First-principles data

Calculations on an isolated sheet of Mo1 S4 Zr1 (strained +1.2% along both in-plane axes) with GGA-PBE yield an electron affinity of 6.17 eV.

With GGA-PBEsol, we obtain for Ba1 O6 Sr1 Ti1 Zr1 [Pmm2, no. 25] (-1.6% uniaxial strain parallel to [001]) an average volume per atom of 13.2 Å^3/atom.

With MACE-MPA-0 (machine-learned potential), we obtain for In2CTe [R3m] (+2% biaxial strain in the (0001) plane) (remark: without LO-TO splitting) a highest-frequency Γ mode without LO–TO splitting of 452 cm⁻¹.

With GFN1-xTB (tight binding), we obtain for C2 Ge3 Si1 [P3m1, no. 156] (at p = 1 GPa) a DOS within ~0.2 eV of EF of 0.319 states/eV per atom.

Calculations on Ba2 O6 Pb1 Zr1 [Fm3̄m, no. 225] with MACE-MPA-0+D3(BJ) (machine-learned potential) yield a shear modulus (VRH average) of 69.93 GPa, an E_Hill of 179.0 GPa, a C11 of 244.4 GPa, a C12 of 80.85 GPa, a C44 of 62.98 GPa and a polycrystalline Poisson's ratio ν (Hill average) of 0.280.

Calculations on Al1 B2 Ga3 N6 [P6̄m2, no. 187] with r²SCAN+D3(BJ) (remark: doubtful: it includes the strain energy of another functional's geometry) yield an E_form of 0.05 eV per atom.

With GGA-PBEsol, we obtain for Cl3 Cu2 [R3̄c, no. 167] a DOS within ~0.2 eV of EF of 1.156 states/eV per atom.

Calculations on orthorhombic GeNi with GGA-PBEsol yield a mass density of 8.313 g cm⁻³, an average distance from each atom to its closest neighbor of 2.324 Å, a lattice parameter a of 5.351 Å, a cell parameter along the b axis of 3.423 Å, a cell length c of 5.729 Å and an average distance from the Ge site to its 7 nearest neighbors of 2.467 Å. In the lab, it shows a = 5.4, b = 3.45, c = 5.85 Å (powder, X-ray diffraction, on the paper's own axes).

Calculations on L21 Ni₂CuSn (+2.4% uniaxial strain parallel to [111]) with PET-MAD-S 1.6 (machine-learned potential) yield a ΔE vs. the undeformed cell of 4.726 meV per atom and an axial stress under uniaxial loading (tensile positive) of 4.627 GPa.

Calculations on hexagonal Li₃P (biaxially strained by -0.5% in the (112̄0) plane) with HSE yield a calculated bandgap of 1.36 eV.

Calculations on an isolated sheet of Mo1 Se1 Te1 (strained +1.5% along both in-plane axes) with HSE yield a calculated minimum direct energy gap of 1.652 eV.

Calculations on Al6 Ni1 [R3̄m, no. 166] with rev-vdW-DF2 yield a DOS within ~0.2 eV of EF of 0.397 states/eV per atom.